According to LDA, monoclinic C2H5N3O3 in Cc (P = 3 GPa) has an electron band mass of 2.15 mₑ.
According to HSE06, Sr2Ag2CoO2Se2 in I4/mmm has a net spin moment of 0.33 μB/atom.
According to LDA, trigonal In7Bi2 in P-31m has a computed energy band gap of 0.00 eV.
According to PET-OMAD-S (machine-learned potential), hexagonal InGaS3 in P61 (+2% isotropic strain within the (0001) plane) has a V/N of 24.0 A^3/atom.
At the r²SCAN level, monoclinic Mo5Ru3Ni2 in Cm (P = 7.5 GPa) shows a V/N of 13.6 A^3/atom.
At the PBEsol level, SrMgAl3 in I-4m2 shows an average DOS within approximately ±0.2 eV of the Fermi level of 0.270 states/eV per atom, a VRH shear modulus G of 38.23 GPa, a Hill-averaged Young's modulus of 91.77 GPa, an elastic modulus C11 of 85.29 GPa, an elastic modulus C12 of 34.21 GPa and an elastic modulus C13 of 27.16 GPa.
According to PBEsol, HfTiIr4Zn2 in I-4m2 (+0.8% biaxial strain in the (001) plane) has an average DOS within approximately ±0.4 eV of the Fermi level of 0.402 states/eV per atom, a total energy per atom referenced to zero strain of 0.685 meV atom⁻¹ and an average in-plane normal stress (+ tensile, − compressive) of 0.443 GPa.
According to GAM, monoclinic B2Al2P3Sb in Cm has an electron band mass of 0.37 mₑ.
According to MACE-MPA-0 (machine-learned potential), orthorhombic ScBiO4 in Cmmm has a lowest zone-center optical phonon frequency (negative if imaginary) of 117.6 cm-1.
At the rev-vdW-DF2 level, rhombohedral Pd3SeS5 in R3 (-2% isotropic strain within the (0001) plane) shows a V/N of 17.4 A^3/atom.
At the LDA level, FeCoIn in P3m1 shows a net spin moment of 0.98 μB/atom.
At the r²SCAN level, rhombohedral Sr2BiSbO6 in R-3 (P = 8 GPa) shows an electron band mass of 0.49 mₑ.
At the r²SCAN level, L12 LaSn3 in Pm-3m shows an average DOS within approximately ±0.2 eV of the Fermi level of 0.611 states/eV per atom, a Fermi-surface average of vF of 6.729 10⁵ m/s, a VRH shear modulus G of 28.50 GPa, a Hill-averaged Young's modulus of 73.73 GPa, an elastic modulus C11 of 85.87 GPa and an elastic modulus C12 of 46.31 GPa. When it is measured, the Young's modulus is 64 GPa (nanoindentation), the C11 is 70.5 GPa (295 K, inelastic neutron scattering) and the C12 is 42 GPa (295 K, inelastic neutron scattering).
At the HSE06 level, scheelite LuNbO4 in I41/a shows a computed energy band gap of 5.50 eV.
According to HSE06+D3, monoclinic C6HBr2N3O6 in C2 has a computed energy band gap of 3.71 eV.
At the MACE-MPA-0+D3(BJ) (machine-learned potential) level, trigonal Ga2TeSe in P3m1 (P3m1 atomic arrangement with 33% mixed pairs) shows an E_f of -0.45 eV/atom.
According to r²SCAN, La8As2Te4SeS in C2/m has a theoretical density of 6.255 g/cm³, a mean nearest-neighbor separation of 3.077 angstrom, a lattice constant a of 15.26 angstrom, a lattice parameter b of 8.834 angstrom, a lattice constant c of 8.985 angstrom and a conventional unit-cell parameter β of 124.4 deg.
At the PBEsol level, monoclinic Ba5Mg in C2/m shows an E_f of 0.00 eV/atom.
According to r²SCAN, rhombohedral Mg2LaTaO6 in R-3 (P = 2.5 GPa) has a lattice constant a of 5.546 angstrom, a lattice constant c of 14.25 angstrom, a theoretical density of 6.097 g/cm³, a mean nearest-neighbor separation of 2.037 angstrom, a minimum first-shell distance around La of 2.403 angstrom and a distance from La to its farthest first-shell neighbor of 2.403 angstrom.
At the AM05 level, Co2WSi3 in P-4m2 (remark: doubtful: the gap is so narrow that the bands may be crossed or inverted) shows a computed energy band gap of 0.09 eV.
According to HSE06, orthorhombic SrPd5Ga2 in Immm has an average DOS within approximately ±0.2 eV of the Fermi level of 0.236 states/eV per atom.
At the HSE06@PBE level, orthorhombic Mg3CdF8 in Cmmm (+3% isotropic strain within the (100) plane) shows a computed energy band gap of 6.89 eV.
At the r2SCAN-L level, hexagonal MnNi6Hg in P-6m2 (fixed MnNi6Zn cell) shows a net spin moment of 0.78 μB/atom.
At the HSE06 level, trigonal TiSnPtS6 in P-31c shows a computed Eg^dir of 1.720 eV.
According to r²SCAN, orthorhombic W2Co3PtNi2 in Pmm2 (-0.75% uniaxial strain parallel to [001]) has a distance from Co to its farthest first-shell neighbor of 2.800 angstrom and a mean ε_trans of 0.273 %.
At the PBEsol level, orthorhombic Sn3InO in Cmcm shows an E_f of -0.32 eV/atom.
According to r²SCAN, MgCd2SnO4 in Imm2 (at 10 GPa) has a lattice constant a of 5.563 angstrom, a lattice parameter b of 5.698 angstrom, a lattice constant c of 6.641 angstrom, a theoretical density of 6.813 g/cm³, a mean nearest-neighbor separation of 2.070 angstrom and a minimum first-shell distance around Mg of 1.987 angstrom.
According to r²SCAN, trigonal Ba3FeSn2O9 in P-3m1 (P = 5 GPa) has a V/N of 13.1 A^3/atom.
According to rev-vdW-DF2, hexagonal TiMoSeTe3 in P-6m2 has an E_f of -0.53 eV/atom.
According to r2SCAN-L, orthorhombic Ta2CoIrGe2 in Pmc21 (remark: doubtful: the average over energy may be far from the value at the Fermi level itself, and can even change the other way) has an average DOS within approximately ±0.4 eV of the Fermi level of 0.432 states/eV per atom.
At the r²SCAN level, HfWCSi in R3m shows a theoretical density of 11.74 g/cm³, a mean nearest-neighbor separation of 2.290 angstrom, a lattice constant a of 3.243 angstrom, a lattice constant c of 18.75 angstrom and a mean distance d_avg of the 3 nearest atoms from the Hf site of 2.245 angstrom.
According to r²SCAN, trigonal RuI3 in P-31m has an average DOS within approximately ±0.2 eV of the Fermi level of 0.796 states/eV per atom, an electron spin polarization in an energy window around EF of -73.91 % and a maximum spin magnetic moment on a single atom of 0.632 μ_B.